When In2B3PSb4 [R3m] is calculated with rSCAN, the volume is 22 Å³ per atom. When In2Ga2NAs3 [R3m] is calculated with PBE, the volume is 23 Å³ per atom. We ran MACE-MPA-0 (machine-learned potential) on Ti₂CSi [R3̄m, No. 166] (+1.5% biaxial strain in the (10-10) plane) and found that its volume is 13 Å³ per atom. We ran PBEsol on Fe₄Co₃Pt [Cmmm, No. 65] (+2% uniaxial strain along [010]) and found that its volume is 12 Å³ per atom. When CoPdGe₂ [Pmn2₁, No. 31] (+3% uniaxial strain along [100]) is calculated with PW91, the volume is 15 Å³ per atom. When B2 MgSc [Pm-3m] is calculated with PET-OMat-S (machine-learned potential), the volume is 23 Å³ per atom. When CdB₂CGe [Ima2, No. 46] (at 9 GPa) is calculated with PET-MAD-S 1.6 (machine-learned potential), the volume is 13 Å³ per atom. When olivine magnesium orthosilicate (-4.5% uniaxial strain along [100]) is calculated with PBEsol, the volume is 10 Å³ per atom. Measurements on unstrained Mg2SiO4 (Pnma) find a volume of 10.34 Å³/atom (diffraction). We ran r²SCAN+D3(BJ) on CdSnO₂ [P4mm, No. 99] and found that its volume is 17 Å³ per atom. When W₃ReS₈ [Pmm2, No. 25] (+2.4% uniaxial strain along [001]) is calculated with r²SCAN+D3(BJ)-ATM, the volume is 18 Å³ per atom. When SnReS₂Se₂ [P6̄m2, No. 187] is calculated with PBE+D3(BJ), the volume is 21 Å³ per atom. When HfZrO4 [P-4m2] (+2.4% uniaxial strain along [001]) is calculated with PET-MAD-S 1.6 (machine-learned potential), the volume is 11 Å³ per atom. We ran PBEsol on TaSbO5 [I4mm] (at 5 GPa) and found that its volume is 18 Å³ per atom. We ran WC on ordered CdS₀.₆₂₅Se₀.₃₇₅ [P3m1, No. 156] and found that its volume is 26 Å³ per atom. When ordered Hf₀.₇₅Zr₀.₂₅O₂ [P4̄2m, No. 111] is calculated with r2SCAN, the volume is 11 Å³ per atom. We ran LDA on ZrGeO₄ (zirconium germanate) [R3̄m, No. 166] and found that its volume is 25 Å³ per atom. When ZrGeO4 (I41/a) is measured, the volume is 10.41 Å³/atom (diffraction). We ran PBEsol on VSi4C5 [Imm2] and found that its volume is 11 Å³ per atom. We ran MACE-MPA-0 (machine-learned potential) on Li₂MnCoP₂ [P4̄m2, No. 115] (+1% biaxial strain in the (001) plane) and found that its volume is 14 Å³ per atom. We ran PBE on Co3NiSi8 [C2/m] and found that its volume is 13 Å³ per atom. When PbB₂SnO₆ [R3̄, No. 148] is calculated with LAK, the volume is 12 Å³ per atom. When ScSbSeTe₂ [Imm2, No. 44] is calculated with PBE, the volume is 29 Å³ per atom. When TiAl (titanium aluminide) [P6̄m2, No. 187] (at 12 GPa) is calculated with PBEsol, the volume is 15 Å³ per atom. When Au₃Cu₃Bi₂ [Amm2, No. 38] is calculated with PBE, the volume is 19 Å³ per atom. We ran MACE-MPA-0 (machine-learned potential) on HfZr₂SnO₈ [P4̄m2, No. 115] and found that its volume is 12 Å³ per atom. We ran PET-MAD-S 1.6 (machine-learned potential) on SnPb2Ge3 [I-4m2] and found that its volume is 31 Å³ per atom. When PbTiCSn [P3m1] is calculated with PBEsol, the volume is 21 Å³ per atom. When InSbSe₃ [R3m, No. 160] (at 8 GPa) is calculated with PBEsol, the volume is 22 Å³ per atom. We ran PBEsol on Ir₂Cu [I4/mcm, No. 140] (+1% biaxial strain in the (001) plane) and found that its volume is 14 Å³ per atom. When L1₁-ordered PtCu (+1% uniaxial strain along [0001]) is calculated with PBE, the volume is 14 Å³ per atom. We ran PBEsol on Ta₂NbGe₃Si₃ [C2, No. 5] (+1% uniaxial strain along [100]) and found that its volume is 15 Å³ per atom. When ZnIn2Te4 [I-4] (+1.6% biaxial strain in the (001) plane) is calculated with PBE+D3, the volume is 34 Å³ per atom. When PbAsO₃ [Fm3̄m, No. 225] (at 4 GPa) is calculated with MACE-MPA-0 (machine-learned potential), the volume is 13 Å³ per atom.